DFT results

## ordered Si₀.₈₇₅Ge₀.₁₂₅ in Cm, neutral Ge monovacancy (V_Ge), Ge-rich limit, 32-atom supercell
PET-OMat-S (machine-learned potential) results
remark: doubtful: the cell, or its vacuum, may be too small for this result
formation energy: 2.95 eV

## W₃GeSi₅(010) slab in Fmm2, 20.7 Å thick layer
DFT (LDA) results
remark: doubtful: it includes the strain energy of another functional's geometry
surface energy σ: 2.65 J/m²

## Li₂Mo₆P₃Cl₃ in Pm
HSE06@PBE results
computed minimum direct band gap: 0.301 eV

## TaN(101̄0) slab in P6̄2m, 16.5 Å thick layer
DFT (PBE) results
mean density of states in a window of roughly ±0.2 eV centred on EF: 0.237 states/eV per atom

## D022-TiGa3 in I4/mmm, (100) surface, 3.8 Å film
DFT (PBEsol) results
WF: 4.14 eV

## B-Nb2O5 in C2/c, neutral O vacancy (next to 3 Nb), 28-atom cell, O-rich
MACE-MPA-0 (machine-learned potential) results
formation energy: 4.56 eV

## BiVP₂Br₂ in Pm, nanosheet, 2-layer-thick film
PBE+D3(BJ) results
cleaving energy: 0.42 J/m²

## CoAl, (110) film, about 10 Å thick, with Ti for the outermost Al
DFT (PBEsol) results
mean density of states in a window of roughly ±0.2 eV centred on EF: 0.975 states/eV per atom

## YTaMo2W2 in Imm2
DFT (LDA) results
mean density of states in a window of roughly ±0.4 eV centred on EF: 0.551 states/eV per atom

## KI in Fm-3m, (001) surface, 10.8 Å film
DFT (PBE) results
surface energy σ: 0.08 J/m²
observed: surface energy = 0.139 J/m² ((001) face, extrapolated to 0 K, cleavage or contact angle)

## ordered InTe₀.₅Se₀.₅ in R3m, nanosheet, layer number N = 1
PBE+D4 results
heat of formation: -0.28 eV atom⁻¹

## CdIn₂S₄ in Ama2
PET-MAD-S 1.6 (machine-learned potential) results
volume: 26.3 Å3/atom
observed: CdIn2S4 (Fd-3m): volume = 22.48 Å³/atom (diffraction)

## orthorhombic Ag₂SO₄(001) slab, 15.3 Å thick layer
HSE06@PBE results
E_vac − E_CBM: 4.51 eV

## Pb3ZrTi2O9 in P4mm, neutral O vacancy (site 1 of 6), 30-atom cell
DFT (PBE) results
average outward relaxation of the first-neighbor shell around the defect: 0.011 Å
largest displacement of a host atom: 0.202 Å

## GeSi₅ in P3m1, neutral F interstitial (Fᵢ), Ge-rich limit, 24-atom supercell
PET-MAD-S 1.6 (machine-learned potential) results
formation energy: -1.67 eV

## CoNiGeSi in P21/m
PW91 results
remark: doubtful: it includes the strain energy of another functional's geometry
heat of formation: -0.37 eV atom⁻¹